Calculated properties

According to HSEsol, a Zr substitutional on Sc (Zr_Sc) (next to 1 As, 3 P and 2 S) in Sc6As2P3S (P-1) (1 in every 18 substituted) has a mean density of states in a window of roughly ±0.4 eV centred on EF of 0.190 states/eV per atom.

At the r2SCAN+rVV10 level, a neutral vacant Cd site (Va_Cd) (site 4 of 4) in Cd4ZnSSe4 (R3m) (cell size N_atoms = 30) (remark: doubtful: the moment doesn't fit the electron count, so bands are partly filled on this k-mesh) shows a computed largest gap near EF of 1.110 eV and a computed energy gap between occupied and unoccupied states of 0.000 eV.

According to EV93, a (11-20)-oriented surface of intermetallic PtCu2 (P-3m1) (6.7 Å thick film) has a work function Φ of 3.98 eV.

At the HSE06 level, an As substitutional on O (As_O) (next to 4 Sc) in scandium oxide (ScO2) (C2/m) (1 in every 16 substituted) shows an average distance from the dopant site to its 4 nearest neighbors of 2.464 Å and a change in average atomic volume of 7.876 %.

At the PET-OMat-S (machine-learned potential) level, intermetallic PdNi7 (P4/mmm) shows a C44 of 120.2 GPa and a Poisson's ratio (Voigt–Reuss–Hill average) of 0.311.

At the PBEsol level, magnesium zinc oxide (Mg3ZnO4) (Cmmm) shows a calculated density of 4.450 g cm⁻³, a mean NN distance of 2.101 Å, a unit cell dimension a of 5.971 Å, a b-axis lattice constant of 8.451 Å, a c-axis lattice parameter of 2.992 Å and an average distance between Mg and its 6 nearest neighbours of 2.106 Å.

When LiO (P63/mmc) is measured, the optical gap is 3.0 eV (powder, 295 K, UV/Vis diffuse reflectance). According to HISS, Föppl-structure LiO has a computed largest gap near EF of 6.101 eV and a computed energy gap between occupied and unoccupied states of 6.101 eV.

At the r2SCAN-L level, a P substitutional on C (P_C) in magnesium rhodium carbide (Mg2Rh6C) (Fm-3m) (1 in every 4 substituted) shows a mean density of states in a window of roughly ±0.4 eV centred on EF of 0.805 states/eV per atom.